With WC, we obtain for Li [Im-3m] a density of electronic states g(E) within roughly 0.4 eV on either side of the Fermi level of 0.492 states/eV per atom.

Calculations on TaHfC2 [R-3m] with PET-OMAD-S (machine-learned potential) (remark: without LO-TO splitting) yield a highest optical phonon frequency at Γ of 698 cm^-1.

With r2SCAN, we obtain for Ba₂N [R3̄m, no. 166] (-1.2% (0001) biaxial strain) a density of electronic states g(E) within roughly 0.2 eV on either side of the Fermi level of 0.539 states/eV per atom, an average band velocity magnitude at E_F of 3.065 10⁵ m/s, a directionally averaged bare plasma frequency of 2.158 eV, a Drude plasma frequency for light polarized in the basal plane of 2.599 eV, a Drude plasma frequency for light polarized along c of 0.679 eV and a product of resistivity and electron mean free path, averaged over directions of 35.61 10⁻¹⁶ Ω m².

Calculations on OZn (-1% (0001) biaxial strain) with PBEsol yield a harmonic mean of the directional hole effective masses of 0.409 m_e, an isotropic shear modulus μ (Hill approximation) of 38.59 GPa, a Hill Young's modulus E_H of 106.8 GPa, an elastic constant C11 of 204.6 GPa and an elastic constant C12 of 130.7 GPa. In experiments on unstrained OZn (P63mc), the hole mass is 0.59 m_e (overall value) and the shear modulus is 44.2 GPa. In experiments on unstrained OZn (wurtzite, P63mc), the Young's modulus is 124 GPa (Voigt average from measured single-crystal stiffnesses) and the C12 is 117 GPa (298 K). In experiments on unstrained OZn (zincite, P63mc), the C11 is 209.7 GPa (single crystal, 298 K).

Calculations on TiRuCN [P4/mmm] (on the lattice of TiHfCN) with LDA yield a density of electronic states g(E) within roughly 0.2 eV on either side of the Fermi level of 1.044 states/eV per atom, an average band velocity magnitude at E_F of 2.641 10⁵ m/s, a near-E_F spin polarization of -11.52 % and a largest on-site spin moment of 0.399 Bohr magnetons.

Calculations on InP (+0.75% (111) biaxial strain) with GFN1-xTB (tight binding) yield an atomic volume of 26.9 A^3/atom. Experiment gives unstrained InP (F-43m) a volume of 25.41 Å³/atom (diffraction).

Calculations on zinc blende AlP (+2.4% biaxial strain in (001), no Poisson relaxation) with GFN1-xTB (tight binding) yield a strain energy E_s of 11.10 meV atom⁻¹ and a ⟨σ_∥⟩ (tension positive) of 3.288 GPa.

Calculations on AlN (+2% (0001) biaxial strain) with PBE yield a harmonic mean of the directional hole effective masses of 0.637 m_e, a strain energy E_s of 11.19 meV atom⁻¹ and a ⟨σ_∥⟩ (tension positive) of 8.258 GPa.